{"compound": "K2SeBr6", "space_group": "Fm-3m", "method": "PET-OMAD-S (machine-learned potential)", "heat of formation [eV/atom]": -1.0}
{"compound": "BaTiO3", "space_group": "Amm2", "system": "+3% biaxial strain in the (001) plane", "method": "rigid-ion Morse (force field)", "remark": "doubtful", "energy relative to the unstrained structure [meV per atom]": 23.42, "direction-averaged in-plane stress σip (positive for tension) [GPa]": 9.301}
{"compound": "InAl2PAs2", "space_group": "I-4m2", "system": "at 0.5 GPa", "method": "DFT-PBEsol", "electron band mass [m_e]": 0.11}
{"compound": "InFeO3", "space_group": "Pm-3m", "method": "DFT-PBE", "heat of formation [eV/atom]": -1.0}
{"compound": "KLaTi2O6", "space_group": "P4/mmm", "system": "-1.5% biaxial strain in the (100) plane", "method": "DFT-PBE", "remark": "doubtful", "mh* (harmonic average over directions) [m_e]": 1.131}
{"compound": "tetragonal WSi2", "space_group": "I4/mmm", "system": "-2% uniaxial strain along [100]", "method": "MACE-MPA-0 (machine-learned potential)", "volume per atom [A^3/atom]": 13, "measured": "unstrained WSi2 (I4/mmm): volume 13.48 Å³/atom (diffraction)"}
{"compound": "Mn2Co2N", "space_group": "Cmmm", "system": "+1.5% uniaxial strain along [100]", "method": "DFT-PBE", "distance from nitrogen to the furthest atom in its first coordination sphere [angstrom]": 1.969, "⟨ε⊥⟩ [%]": -0.522}
{"compound": "AuGaSeTe", "space_group": "P3m1", "system": "at 2 GPa", "method": "SCAN", "DOS near EF (about ±0.2 eV) [states/eV per atom]": 0.190, "average Fermi velocity [10⁵ m/s]": 2.884}
{"compound": "Nb2CSi", "space_group": "R-3m", "system": "at 5 GPa", "method": "DFT-PBE", "unit-cell edge length a [angstrom]": 3.154, "c-axis length [angstrom]": 19.37, "density [g/cm³]": 6.747, "mean nearest-neighbor separation [angstrom]": 2.313, "shortest Si–X distance (X in the first shell) [angstrom]": 2.736, "distance from silicon to the furthest atom in its first coordination sphere [angstrom]": 2.736}
{"compound": "Co3Ni5Si8", "space_group": "Pm", "system": "+2% uniaxial strain along [001]", "method": "DFT-PBE", "volume per atom [A^3/atom]": 12}
{"compound": "Na2AgInP2", "space_group": "P-4m2", "method": "DFT-PBE", "remark": "without LO-TO splitting", "highest phonon wavenumber at q = 0 (without LO–TO splitting) [cm⁻¹]": 270}
{"compound": "Mg4ZnS5", "space_group": "C2/m", "method": "MACE-MPA-0 (machine-learned potential)", "remark": "without LO-TO splitting", "highest phonon wavenumber at q = 0 (without LO–TO splitting) [cm⁻¹]": 314}
{"compound": "Al3PAsSb", "space_group": "P3m1", "method": "DFT-PBEsol", "remark": "without LO-TO splitting", "highest phonon wavenumber at q = 0 (without LO–TO splitting) [cm⁻¹]": 425}
{"compound": "CuSbSe2", "space_group": "R3m", "method": "DFT (LDA)", "DOS near EF (about ±0.2 eV) [states/eV per atom]": 0.467, "average Fermi velocity [10⁵ m/s]": 4.745}
{"compound": "Sc2Ga2Al3N7", "space_group": "Cm", "system": "-2.4% biaxial strain in the (001) plane", "method": "DFT-PBEsol", "distance from scandium to the furthest atom in its first coordination sphere [angstrom]": 2.219, "strain perpendicular to the (001) plane [%]": 1.615}
{"compound": "K4AgAuBi2", "space_group": "C2/m", "system": "+1% biaxial strain in the (100) plane", "method": "LAK", "calculated Eg [eV]": 1.1}
{"compound": "Fe3Si", "space_group": "Fm-3m", "system": "at 10 GPa", "method": "WC", "net magnetic moment μ [μ_B/atom]": 1.1, "measured": "Fe3Si (DO3, Fm-3m) at ambient pressure: saturation moment per atom 1.2 μB (extrapolated to 0 K)"}
{"compound": "CaMgTe4", "space_group": "P2_1/c", "method": "DFT-PBEsol", "remark": "doubtful", "electron band mass [m_e]": 0.86}
{"compound": "PbTi2SnO6", "space_group": "P4/mmm", "method": "SevenNet-l3i5 (machine-learned potential)", "remark": "without LO-TO splitting", "highest phonon wavenumber at q = 0 (without LO–TO splitting) [cm⁻¹]": 679}
{"compound": "Sb2Se2Te", "space_group": "R3m", "system": "+1.5% biaxial strain in the (0001) plane", "method": "GW (G₀W₀@PBE)", "remark": "doubtful: the step to a band edge, which was taken from another method's bands, may not hold here", "calculated Eg [eV]": 0.2}
{"compound": "HfZrSe2Te2", "system": "sheet, +2.4% biaxial strain in its plane", "method": "DFT-PBE", "ionization potential [eV]": 4.9}
{"compound": "antiperovskite Mn3PdN", "space_group": "Pm-3m", "method": "DFT-PBEsol", "remark": "not the ground state; doubtful", "VRH shear modulus G [GPa]": 49.63, "aggregate Young's modulus Y (VRH) [GPa]": 131.8, "elastic tensor component C11 [GPa]": 185.9, "VRH Poisson's ratio": 0.328, "longitudinal wave speed cL in a polycrystal [km/s]": 4.843, "transverse sound velocity vt of the polycrystalline aggregate [km/s]": 2.452}
{"compound": "Cs2ZrF6", "space_group": "P-3m1", "method": "DFT-HSE06", "calculated Eg [eV]": 9.3}
{"compound": "ZnGeN2", "space_group": "R3m", "system": "at 12 GPa", "method": "DFT-HSE06", "calculated Eg [eV]": 0.7, "measured": "ZnGeN2 (beta-NaFeO2-type orthorhombic, Pna21) at ambient pressure: band gap 3.4 eV (powder, UV-vis diffuse reflectance)"}
{"compound": "HfTiSe2Te2", "system": "sheet", "method": "DFT-PBEsol", "remark": "doubtful", "work function [eV]": 5.0}
{"compound": "GaAl2BAs4", "space_group": "P3m1", "method": "DFT-r2SCAN", "calculated min. direct gap [eV]": 0.272}
{"compound": "La2O3", "space_group": "P-4m2", "method": "DFT-PBEsol", "elastic tensor component C33 [GPa]": 161.9, "elastic tensor component C44 [GPa]": 24.35, "VRH Poisson's ratio": 0.323, "longitudinal wave speed cL in a polycrystal [km/s]": 5.000, "transverse sound velocity vt of the polycrystalline aggregate [km/s]": 2.554, "ΘD (elastic) [K]": 324.2, "measured": "La2O3 (P-3m1): Debye temperature 433 K"}
{"compound": "YPt2", "space_group": "Fd-3m", "method": "DFT-r2SCAN", "DOS near EF (about ±0.2 eV) [states/eV per atom]": 0.519}
{"compound": "beta-GeTe", "method": "DFT-PBEsol", "VRH shear modulus G [GPa]": 46.37, "aggregate Young's modulus Y (VRH) [GPa]": 109.2, "elastic tensor component C11 [GPa]": 175.7, "elastic tensor component C12 [GPa]": -3.14, "elastic tensor component C44 [GPa]": 28.91, "measured": "GeTe (R3m): shear modulus 23.4 GPa (ultrasonic pulse-echo time of flight), Young's modulus 50.9 GPa (resonant ultrasound spectroscopy at room temperature)"}
{"compound": "B3 ZnO", "system": "-2% biaxial strain in the (111) plane", "method": "DFT-PBE", "energy relative to the unstrained structure [meV per atom]": 8.300, "direction-averaged in-plane stress σip (positive for tension) [GPa]": -4.681}
{"compound": "CSi5", "space_group": "P3m1", "method": "PET-MAD-S 1.6 (machine-learned potential)", "bulk modulus B0 [GPa]": 105}
{"compound": "La3FeAl2O9", "space_group": "P4/mmm", "system": "+2% uniaxial strain along [001]", "method": "PET-OMat-S (machine-learned potential)", "energy relative to the unstrained structure [meV per atom]": 3.219, "σ (uniaxial, tension positive) [GPa]": 4.636}